DFT results

We ran r2SCAN+D3(BJ) on ordered In$_{0.5}$Ga$_{0.5}$P (space group Cmmm, no. 65) (at a pressure of 3 GPa) (remark: without LO-TO splitting) and found that its highest zone-center phonon is 405 cm-1. In experiments on In0.5Ga0.5P (alloy, F-43m) at ambient pressure, the highest zone-centre phonon is 372 cm⁻¹ (infrared transmission).

When Ga2Al2BSb5 (space group R3m) is calculated with PBEsol, the bulk modulus is 58 GPa.

We ran MACE-MPA-0 (machine-learned potential) on Sc3Ag2Zn (space group P4/mmm) (on the lattice of Sc3Cu2Zn) and found that its lowest optical phonon at the zone centre (negative if imaginary) is 92.63 cm⁻¹.

When SnCsF$_{2}$Br (space group Cm, no. 8) (+1.5% strain applied along the [010] axis) is calculated with TASK, the calculated band gap is 4.23 eV.

When BaLi$_{2}$Se$_{2}$ (space group I4/mmm, no. 139) is calculated with SCAN+rVV10, the volume is 22.7 Å³/atom.

When Al$_{2}$RuRh (space group Fm-3m, no. 225) (at the lattice parameters of RhCoAl$_{2}$) is calculated with r2SCAN+rVV10, the density of states within about 0.2 eV of the Fermi level is 0.235 states/eV per atom and the mean Fermi velocity is 9.509 10⁵ m/s.

We ran LAK on EuGe2-type CaSi2 (space group P-3m1) and found that its density of states within about 0.4 eV of the Fermi level is 0.140 states/eV per atom.

When AlZrHf$_{2}$C$_{4}$ (space group Pmmm, no. 47) is calculated with PET-OMAD-S (machine-learned potential) (remark: without LO-TO splitting), the highest zone-center phonon is 698 cm-1.

When Ga$_{2}$Mg$_{2}$CaN$_{4}$ (space group Cm, no. 8) is calculated with PBEsol, the formation energy is -0.74 eV/atom.

We ran mBEEF on CdCa$_{4}$SrSe$_{6}$ (space group C2/m, no. 12) (under biaxial strain of -3.6% in the (010) plane, other dimensions fixed) and found that its energy relative to the unstrained cell is 30.02 meV/atom and its mean in-plane stress, positive in tension is -5.343 GPa.

We ran HSE06 on Zn$_{2}$Pd$_{4}$Mg$_{3}$ (space group P-3m1, no. 164) and found that its calculated band gap is 0.00 eV.

We ran HSE06 on Tl3Cd2Cl7 (space group I4/mmm) and found that its lowest optical phonon at the zone centre (negative if imaginary) is -26.43 cm⁻¹.

We ran OFR2 on CsCl-type FeV and found that its volume is 11.6 Å³/atom. When it is measured, the volume is 12.32 Å³/atom (diffraction).

We ran optB88-vdW on PtCu2Al (space group Pmm2) and found that its density of states within about 0.2 eV of the Fermi level is 0.345 states/eV per atom and its mean Fermi velocity is 7.198 10⁵ m/s.

When TiSn$_{2}$Se$_{4}$Te$_{2}$ (space group C2/m, no. 12) (at a pressure of 4.5 GPa) is calculated with HSE06+D3(BJ), the calculated band gap is 0.00 eV.

When WMnMoAl (space group F-43m) (on the lattice of WMnFeAl) is calculated with MACE-MPA-0 (machine-learned potential) (remark: without LO-TO splitting), the highest zone-center phonon is 419 cm-1.